First-principles data

Gd<sub>3</sub>In<sub>5</sub>O<sub>12</sub> in No. 164
functional: hybrid DFT (HSE06)
theoretical electronic band gap: 2.5 eV

ScTaN<sub>2</sub>(20-21) in No. 194
functional: DFT (r2SCAN)
surface formation energy: 2.5 J/m²

Th<sub>2</sub>ZrNbSb<sub>2</sub> in No. 71
functional: DFT-PBEsol
total magnetic moment per atom: 0.0 μB per atom

Nb<sub>12</sub>Mn<sub>3</sub>Fe in No. 202
functional: DFT-PBEsol
bulk modulus: 178 GPa

Ni3AgAs3 in Pm
functional: r2SCAN+rVV10
mean atomic volume: 15 Å³ per atom

Ba<sub>4</sub>Mn<sub>6</sub>BiSbAs<sub>6</sub>(001) in No. 99
functional: DFT (r2SCAN)
surface formation energy: 0.7 J/m²

Y3Rh2Ge in C2/c
functional: DFT (r2SCAN)
mass density: 6.88 g/cm^3
energy above the convex hull of competing phases: 69 meV per atom
E<sub>coh</sub>: 5.39 eV/atom
total DOS at the Fermi energy: 0.61 per eV per atom

SrB<sub>2</sub>O<sub>3</sub>(OH)<sub>2</sub> in No. 8
functional: r2SCAN+rVV10
bulk modulus: 102 GPa

LaRhB in No. 51
functional: DFT (r2SCAN)
mean atomic volume: 18 Å³ per atom

Li<sub>2</sub>MgAs<sub>2</sub> in No. 157
functional: r2SCAN+rVV10
mean atomic volume: 18 Å³ per atom

ordered Sn<sub>0.75</sub>Ge<sub>0.25</sub>S in No. 146
functional: hybrid DFT (HSE06)
theoretical minimum direct band gap: 2.15 eV
experimental value: Sn0.75Ge0.25S (Pnma): smallest direct gap 1.31 eV (nanostructure, diffuse reflectance)

Ni<sub>2</sub>Sc<sub>2</sub>O<sub>5</sub> in No. 5
functional: r2SCAN+U
total magnetic moment per atom: 0.0 μB per atom

LiAl3Si2N6 in Pmc21
functional: hybrid DFT (HSE06)
total magnetic moment per atom: 0.0 μB per atom

PbGeO<sub>4</sub>(011) in No. 13
functional: DFT (r2SCAN)
surface formation energy: 1.0 J/m²

LaCoB<sub>4</sub>(121) in No. 55
functional: DFT (r2SCAN)
surface formation energy: 1.7 J/m²

Ca<sub>3</sub>TiO<sub>4</sub> in No. 166
functional: r2SCAN+U
mass density: 3.75 g/cm^3
energy above the convex hull of competing phases: 66 meV per atom